DFT results

GAM predicts that ZrFeRu4 (space group F-43m) has a cell volume per atom of 15.9 Å^3/atom.
DFT (r2SCAN) gives MgIn2SnAs4 (space group P1) a cell volume per atom of 28.0 Å^3/atom.
DFT-PBEsol gives Co1 Ru4 Ta2 W1 (space group No. 12) a cell volume per atom of 14.2 Å^3/atom.
DFT (r2SCAN) predicts that Al1 Sn1 V6 (space group No. 148) has a cell volume per atom of 14.4 Å^3/atom.
BEEF-vdW predicts that Rh2 Ru1 Sn3 U3 (space group No. 174) has a cell volume per atom of 21.5 Å^3/atom.
DFT-PBEsol gives Pt3Fe2Co (space group Pmm2) a cell volume per atom of 13.3 Å^3/atom.
As measured, CrCoGe (P63/mmc) has a volume of 12.43 Å³/atom (300 K, diffraction). DFT-PBEsol gives CrCoGe (space group P-62m) a cell volume per atom of 12.3 Å^3/atom.
r2SCAN+SOC predicts that Al5 Cu6 Ta1 (space group No. 65) has a cell volume per atom of 13.4 Å^3/atom.
r2SCAN+SOC gives C1 Mg1 Mo1 Ti1 (space group No. 186) a cell volume per atom of 14.7 Å^3/atom.
MACE-MPA-0 (machine-learned potential) gives Cr1 Pt6 W1 (space group No. 187) a cell volume per atom of 15.2 Å^3/atom.
Experiment gives C7H3ClN2O2 (P-1) a volume of 12.91 Å³/atom (294 K, diffraction). r2SCAN+D3(BJ)-ATM predicts that C7H3ClN2O2 (space group No. 2) has a cell volume per atom of 12.3 Å^3/atom.
SevenNet-0 (machine-learned potential) gives Cu7 Nb1 (space group No. 225) (-0.8% equibiaxial strain in (001)) a cell volume per atom of 13.1 Å^3/atom.
DFT (r2SCAN) predicts that Ni1 Pd2 Si8 Ti5 (space group No. 6) has a cell volume per atom of 14.4 Å^3/atom.
PET-OMat-S (machine-learned potential) gives Co1 V5 (space group No. 65) a cell volume per atom of 12.8 Å^3/atom.
rVV10 gives C10H8BrAs3O2 (space group No. 11) a cell volume per atom of 13.0 Å^3/atom.
PET-MAD-S 1.6 (machine-learned potential) gives C2 Ga1 Hf3 (space group No. 194) a cell volume per atom of 14.9 Å^3/atom.
HSE06+D3 predicts that TeAsI (space group P21/m) (+2.4% biaxial strain in the (100) plane) has a cell volume per atom of 33.9 Å^3/atom.
DFT (r2SCAN) predicts that AgCuNiSn (space group Pmmm) has a cell volume per atom of 15.0 Å^3/atom.
DFT (r2SCAN) gives Ba2Cu4Sn3Bi (space group P-4m2) a cell volume per atom of 24.1 Å^3/atom.
PET-OMAD-S (machine-learned potential) predicts that Cu1 In5 Ni2 (space group No. 44) (P = 8 GPa) has a cell volume per atom of 17.5 Å^3/atom.
As measured, Al6C3N2 (R-3m) at ambient pressure has a volume of 11.08 Å³/atom (diffraction). MACE-MPA-0 (machine-learned potential) gives Al6C3N2 (space group R-3m) (at 6 GPa) a cell volume per atom of 11.2 Å^3/atom.
In experiments on unstrained Fe (Im-3m), the volume is 11.78 Å³/atom (298 K, diffraction). DFT (r2SCAN) gives epsilon-Fe (+1% strain applied along the [1-100] axis) a cell volume per atom of 9.9 Å^3/atom.
r2SCAN+D3(BJ) predicts that BiSbSe4 (space group P-1) has a cell volume per atom of 28.8 Å^3/atom.
DFT (r2SCAN) predicts that GeSb2Se2Te2 (space group R-3m) has a cell volume per atom of 26.8 Å^3/atom.
DFT-PBEsol predicts that Ca1 F6 Mn1 Zn1 (space group No. 149) has a cell volume per atom of 13.4 Å^3/atom.
DFT-PBEsol gives Co3 Ga1 Ge2 (space group No. 191) a cell volume per atom of 13.4 Å^3/atom.
hybrid DFT (HSE06) predicts that delta-K3AlF6 (Fm-3m starting geometry) has a cell volume per atom of 16.0 Å^3/atom.
MACE-MPA-0 (machine-learned potential) gives Mg1 Mn2 O6 Sn1 (space group No. 146) a cell volume per atom of 11.2 Å^3/atom.
Experimentally, HgSe (F-43m) at ambient pressure has a volume of 28.15 Å³/atom (diffraction). mBEEF predicts that NaCl-type HgSe (P = 4.5 GPa) has a cell volume per atom of 22.1 Å^3/atom.
As measured, Bi3 O2 S3 (I4/mmm) at ambient pressure has a volume of 20.31 Å³/atom (diffraction). PET-OMAD-S+D3(BJ) (machine-learned potential) predicts that Bi3 O2 S3 (space group No. 139) (P = 1 GPa) has a cell volume per atom of 19.3 Å^3/atom.
PET-OMat-S (machine-learned potential) gives Cd1 Pb1 S4 Sn2 (space group No. 65) a cell volume per atom of 24.4 Å^3/atom.
In the lab, unstrained Ca1 O4 Sc2 (Pnma) shows a volume of 11.80 Å³/atom (diffraction). DFT-PBEsol gives Ca1 O4 Sc2 (space group No. 62) (+1.5% strain applied along the [010] axis) a cell volume per atom of 11.6 Å^3/atom.